compound	space group	system	functional	volume [Å3/atom]	expt.
AsMnSbV	P3m1	at 4 GPa	PET-OMat-S (machine-learned potential)	17	-
Cd₃GeIn₂O₈	Cm	-	DFT (LDA)	13	-
GeSiO4	I-4	-1% uniaxial strain along [100]	rigid-ion Morse (force field)	19	-
Co5PdNi4	P3m1	-1.5% biaxial strain in the (0001) plane	EAM (force field)	11	-
Ge₆SSe₂Te₃	C2/m	at 6 GPa	DFT-PBE	22	-
Mg₄SeTe₃	P-4m2	-	DFT-PBEsol	31	-
NbRe	Cmmm	-	DFT-PBEsol	16	-
CN₂Ta₆	P-31m	P-31m configuration, 67% heteroatomic pairs	DFT-r2SCAN	13	-
GeHg₄S₆	Cc	-	DFT-PBE	25	-
AlB₅N₆	R3	-	MACE-MPA-0 (machine-learned potential)	7	-
Ge₂O₈SiSn	Immm	-	MACE-MPA-0 (machine-learned potential)	10	-
Al₄O₃	P2₁/m	-	DFT (LDA)	12	-
Hg3Zn2S3Se2	R3m	-	DFT-PBEsol	24	-
FeLa₂MnO₆	P4/mmm	at 5 GPa	DFT-PBEsol	11	-
Ag₃Cu₂PdSn₂	Pm	(100) biaxial strain, ε = -1%	PET-MAD-S 1.6 (machine-learned potential)	17	-
C₃Ge₃Si₅Zr	P3m1	-	DFT-PBEsol	15	-
Ag₃Cu₃Sn₂	Pm	+1.6% strain applied along the [001] axis	PET-OMat-S (machine-learned potential)	17	-
gamma-Ge₃N₄	-	-	DFT-PBE	10	-
O₈SnZr₃	R-3	-	rigid-ion Morse (force field)	12	-
O₂Sn	P4₂/nmc	-	PET-OMAD-S (machine-learned potential)	11	O2Sn (P42/mnm): volume 11.92 Å³/atom (diffraction)
SnSi3	P-3m1	-	DFT-PBEsol	23	-
SnZr₃	Fm-3m	-	PW91	22	SnZr3 (Pm-3n): volume 22.31 Å³/atom (diffraction)
NbO₁₀Ta₃	Pmm2	-	DFT-r2SCAN	12	-
KNa2BN2	I4/mmm	-	DFT-PBEsol	15	-
LaBiAl2O6	Fm-3m	-	SevenNet-l3i5 (machine-learned potential)	11	-
zinc-blende InAs	F-43m	-1.5% biaxial strain in the (001) plane	DFT-PBEsol	28	unstrained InAs (F-43m): volume 27.79 Å³/atom (diffraction)
Hf₂NbSi₄Ti	Pmmm	(100) biaxial strain, ε = +0.8%	DFT-PBEsol	16	-
SbBN2	R3m	-2.4% biaxial strain in the (0001) plane	DFT (LDA)	10	-
Cd₃In	Immm	+1.6% strain applied along the [100] axis	PBE+D3(BJ)	23	-
HfN₃Nb₂	P2/m	at 10 GPa	DFT-r2SCAN	11	-
N₃Nb₂Ta	P-6m2	+2% strain applied along the [11-20] axis	DFT-PBEsol	11	-
Na₃P	Fm-3m	-	MACE-MPA-0 (machine-learned potential)	22	Na3P (P63/mmc): volume 23.32 Å³/atom (165 K, diffraction)